{"formula": "MnGe4Se5", "case": "(100) film, about 9 Å thick, with Sn for the outermost Ge", "xc": "PBEsol", "mean nearest-neighbour distance [Å]": 2.608, "geometric thickness (center to center of the outermost atoms) [Å]": 8.007, "separation between a replacement atom and the closest atom in the rest of the thin film [Å]": 2.745}
{"formula": "Zn4WHf", "sg": "No. 216", "case": "neutral tungsten-on-hafnium antisite, 24-atom host supercell", "xc": "PBEsol", "near-Fermi-level density of states (DOS, window half-width ≈ 0.4 eV) [states/eV per atom]": 0.445}
{"formula": "(100)-oriented wurtzite-derived orthorhombic SnZnN2 surface", "sg": "No. 33", "case": "thickness t = 8.8 Å", "xc": "HSE06", "E_vac − E_CBM [eV]": 4.7}
{"formula": "Al5NiY", "sg": "No. 123", "case": "yttrium-site hafnium, site fraction 1/4", "xc": "optB88-vdW", "near-Fermi-level density of states (DOS, window half-width ≈ 0.4 eV) [states/eV per atom]": 0.326}
{"formula": "Cr3Ge", "sg": "Pm-3n", "case": "As substituting for Ge, 1 in 8", "xc": "PBEsol", "near-Fermi-level density of states (DOS, window half-width ≈ 0.4 eV) [states/eV per atom]": 0.764}
{"formula": "hexagonal ZnTe", "sg": "No. 186", "case": "tellurium-site silicon, site fraction 1/18", "xc": "r²SCAN", "lattice constant a [Å]": 4.277, "lattice parameter c [Å]": 7.102, "average of the 4 shortest interatomic distances from the doping site [Å]": 2.403, "relative variation of the volume per atom [%]": -1.620}
{"formula": "antiperovskite TlTi3C", "xc": "PBEsol", "K0 [GPa]": 160}
{"formula": "(110)-oriented HfO2 surface", "sg": "No. 12", "case": "thickness t = 8.9 Å", "xc": "WC", "calculated band gap [eV]": 4.7, "observed": "bulk HfO2 (phase not stated): band gap 5.5 eV (approximate)"}
{"formula": "TlMoOCl4", "case": "2D sheet", "xc": "LDA", "E_vac − E_CBM [eV]": 5.8}
{"formula": "WMn3O6", "sg": "No. 148", "case": "neutral native manganese interstitial, 40-atom host supercell", "xc": "r2SCAN+rVV10", "remark": "not the ground state", "M_tot per cell [μ_B]": 63, "largest atomic spin magnetic moment [μ_B]": 4.327}
{"formula": "PtBi2NiO6", "sg": "No. 146", "case": "neutral oxygen vacancy (3-fold site), 30-atom host supercell", "xc": "PBEsol", "M_tot per cell [μ_B]": 6, "largest atomic spin magnetic moment [μ_B]": 1.435}
{"formula": "ordered ZnSn0.5Si0.5N2", "sg": "No. 31", "case": "silicon-site germanium, site fraction 1/4", "xc": "HSE06", "remark": "doubtful: it includes the strain energy of another functional's geometry", "ΔE_sub [eV]": 2.5}
{"formula": "KLiTe", "sg": "P4/nmm", "xc": "PET-OMat-S (machine-learned potential)", "average volume per atom [Å³/atom]": 30, "observed": "volume 30.12 Å³/atom (diffraction)"}
{"formula": "Ni2CoTa", "case": "(100)-oriented slab, about 7 Å thick, with manganese in place of the outermost cobalt", "xc": "HSE06", "magnetic moment [μB/atom]": 0.7}
{"formula": "Sn2ScLa9", "sg": "No. 123", "case": "neutral interstitial hydrogen, 24-atom host supercell", "xc": "HSE06", "near-Fermi-level density of states (DOS, window half-width ≈ 0.4 eV) [states/eV per atom]": 0.927}
{"formula": "ZnInNO", "sg": "Pmc21", "case": "neutral O vacancy, 32-atom cell, from the pure elements", "xc": "rMS-RPBEl", "remark": "doubtful: it includes the strain energy of another functional's geometry", "ΔEf [eV]": 3.1}
{"formula": "(11-20)-oriented Ni2RuW2Si4 surface", "sg": "No. 156", "case": "thickness t = 3.9 Å", "xc": "r²SCAN", "γ_surf [J/m²]": 1.9}
{"formula": "(100)-oriented Cu3SbTe4 surface", "sg": "No. 121", "case": "thickness t = 6.0 Å", "xc": "PBEsol", "near-Fermi-level density of states (DOS, window half-width ≈ 0.2 eV) [states/eV per atom]": 0.489}
{"formula": "Zn2Ca2SrSi2", "sg": "No. 166", "xc": "MACE-MPA-0 (machine-learned potential)", "arithmetic mean of the Voigt and Reuss shear moduli [GPa]": 24.21, "VRH-averaged elastic modulus E [GPa]": 59.67, "C11 [GPa]": 95.82, "C12 [GPa]": 20.34, "C13 [GPa]": 16.37, "C33 [GPa]": 51.62}
{"formula": "ZnNaK2F6", "sg": "No. 225", "xc": "PBEsol", "average volume per atom [Å³/atom]": 14}
{"formula": "Sb2AsS2", "sg": "C2/m", "xc": "r2SCAN+D3(BJ)", "lattice constant a [Å]": 10.87, "lattice constant b [Å]": 3.945, "lattice parameter c [Å]": 12.53}
{"formula": "(001)-oriented ZnNi2Y surface", "sg": "No. 51", "case": "thickness t = 19.6 Å", "xc": "r²SCAN", "γ_surf [J/m²]": 1.0}
{"formula": "ordered Mo0.5W0.5Rh2", "sg": "No. 2", "xc": "SevenNet-0 (machine-learned potential)", "maximum phonon frequency at Γ (simulation cell) [1/cm]": 210.0, "mixing energy relative to MoRh2 and WRh2 in the Cmcm structure [meV atom⁻¹]": 4.011}
{"formula": "ordered Sc0.25In0.25Al0.5N", "sg": "No. 156", "case": "neutral indium vacancy, 32-atom host supercell", "xc": "LDA", "M_tot per cell [μ_B]": 2.904, "largest atomic spin magnetic moment [μ_B]": 0.588}
{"formula": "In7N2P2Sb3", "sg": "No. 160", "case": "neutral indium vacancy (site 5 of 7), 42-atom host supercell", "xc": "PBEsol", "near-Fermi-level density of states (DOS, window half-width ≈ 0.4 eV) [states/eV per atom]": 0.249}
{"formula": "ordered Cd0.25Hg0.25Zn0.5S", "sg": "No. 8", "xc": "PET-OMAD-S (machine-learned potential)", "average volume per atom [Å³/atom]": 22}
{"formula": "(001)-oriented AuPdBa4 surface", "sg": "No. 15", "case": "thickness t = 6.4 Å", "xc": "PBEsol", "work function [eV]": 2.4}
{"formula": "Pt8Cu", "sg": "I4/mmm", "case": "Ni substituting for Pt (next to 2 Cu and 10 Pt), 12.5% Ni", "xc": "LDA (VWN)", "remark": "doubtful", "M_tot per cell [μ_B]": 0.000}
{"formula": "(11-20)-oriented NiMg2O3 surface", "sg": "No. 164", "case": "thickness t = 6.0 Å", "xc": "HSE06", "largest atomic spin magnetic moment [μ_B]": 1.701}
{"formula": "InSiTe3", "sg": "No. 162", "xc": "r2SCAN+rVV10", "lattice constant a [Å]": 7.076, "lattice parameter c [Å]": 7.212}
{"formula": "ordered Ir2Si0.75Ge0.25", "sg": "No. 6", "xc": "r2SCAN+SOC", "remark": "doubtful: it includes the strain energy of another functional's geometry", "E_f [eV per atom]": -0.4}
{"formula": "Ga3PAsSb", "sg": "Pm", "case": "Sn substituting for Ga (site 6 of 6), 1 in 12", "xc": "PBEsol", "calculated energy gap between occupied and unoccupied states [eV]": 0.000}